First-principles data

With MACE-MPA-0 (machine-learned potential), we obtain for monoclinic Na$_{5}$InGe$_{2}$ (P2$_{1}$/m) an atomic volume of 28 Å^3/atom.
Calculations on tetragonal CrTaC$_{2}$ (P4/mmm) with LDA (remark: doubtful) yield an atomic volume of 10 Å^3/atom.
With r2SCAN, we obtain for orthorhombic HfNbTi$_{2}$O$_{8}$ (Pmmm) (4 GPa) an atomic volume of 11 Å^3/atom.
With PET-OMAD-S (machine-learned potential), we obtain for monoclinic HfZrO$_{4}$ (hafnium zirconate) (Pc) an atomic volume of 11 Å^3/atom.
Calculations on cubic Li$_{4}$ZnCd$_{3}$As$_{4}$ (P$\bar{4}$3m) (2 GPa) with PBE+D3 yield an atomic volume of 19 Å^3/atom.
With rigid-ion Morse (force field), we obtain for rutile germanium(IV) oxide (P4$_{2}$/mnm) (-1% biaxial strain parallel to (100)) an atomic volume of 9 Å^3/atom. When unstrained GeO2 (P42/mnm) is measured, the volume is 9.23 Å³/atom (diffraction).
Calculations on Sr2PdZnSi6 (Cm) (at 15 GPa) with PBE yield an atomic volume of 17 Å^3/atom.
With SevenNet-0+D3(BJ) (machine-learned potential), we obtain for ScIn3O6 (P-3m1) (-1.6% uniaxial strain along [11-20]) an atomic volume of 13 Å^3/atom.